First-principles data

crystal; symmetry; system; experimental value; method; remark; calculated bandgap energy [eV]
Co2PtAl; I4/mmm; -; -; PBEsol; -; 0.00
scheelite-type HfSiO4; -; (001) surface plane, film thickness 5.3 Å; bulk HfSiO4 (amorphous): band gap = 6.0 eV; PBE; -; 4.33
R8 Si; R-3, no. 148; (10-11) surface plane, 19.6 Å layer with hydrogen surface passivation; bulk Si (phase not stated): band gap = 1.12 eV (indirect, intrinsic); PBEsol; -; 0.00
Ga5As4Sb; Imm2; -; -; PBE0@PBE; -; 1.31
WRuO4; P-421m; (001) surface, 17.0 Å film; -; RPBE; doubtful: the gap is so narrow that the bands may be crossed or inverted; 0.09
GaP; -; (10-10) film, about 10 Å thick; -; PBE0@PBE; -; 2.76
orthorhombic SrHfO3; Pnma, no. 62; (001) surface plane, film thickness 11.5 Å; SrHfO3 (Pnma): band gap = 6.1 eV (film, spectroscopic ellipsometry); PBE; -; 3.71
trigonal ordered Mg0.5Zn0.5O; P3m1, no. 156; (11-20) surface plane, film thickness 9.8 Å; Mg0.5Zn0.5O (alloy): band gap = 4.5 eV (film); HSE06; -; 3.75
ordered Cd0.5Zn0.5O; -; (11-20) thin film, approximately 8 Å thick, indexed in the ordered unit cell, with Mg on the outermost Cd sites; -; HSE06@PBE; -; 2.66
PdZn; -; (101) thin film, t ≈ 9 Å, outermost Zn atoms replaced with Hg; -; LDA; -; 0.00
BaSnS2; -; (010) thin film, t ≈ 12 Å, outermost Ba atoms replaced with Pb; -; PBEsol; -; 1.69
ordered Hf0.5Zr0.5; -; (11-20) thin film, t ≈ 10 Å, outermost Hf atoms replaced with Ga; -; AM05; -; 0.00
CsRbAu2Se2; Amm2; (010) surface, 10.8 Å film; -; PBE; -; 1.53
Cs2GeCl6; -; (111) thin film, ~11 Å thick; -; PBEsol; -; 2.27
orthorhombic Hf2TiN3; Immm, no. 71; -; -; PW91; -; 0.00
hexagonal GeTe; P63/mmc, no. 194; (10-10) surface plane, film thickness 18.4 Å; bulk GeTe (distorted rock salt, R3m): band gap = 0.6 eV; PBEsol; -; 0.00
tetragonal ordered AlAs0.5P0.5; P-4m2, no. 115; -; -; PBE0; -; 2.61
monoclinic ordered Ge2Sn0.5Si0.5N4; Pm, no. 6; -; -; PBEsol+D3(BJ); -; 1.85
FeSi-type RuSi; -; (001) surface plane, film thickness 11.7 Å; bulk RuSi (P213): band gap = 0.31 eV (activated resistivity); HSEsol; -; 0.00
monoclinic ordered Cd0.25Hg0.25Zn0.5Se0.25S0.75; Pm, no. 6; -; -; PBEsol; -; 0.43
orthorhombic BaCl2; Pnma; -; -; PBE0@PBE; -; 7.14
AlB2N3; P3m1; (11-20) surface, 4.1 Å film; -; PBEsol; -; 0.81
Pb2SSe; R-3m; -; PbS0.5Se0.5 (alloy, Fm-3m): band gap = 0.33 eV (300 K); PBEsol; -; 0.35
trigonal SnSSe; P3m1, no. 156; two-dimensional crystal, thickness of 3 layers; SnSSe (alloy, P-3m1): band gap = 1.59 eV (nanostructure, diffuse reflectance); r2SCAN+rVV10; -; 1.07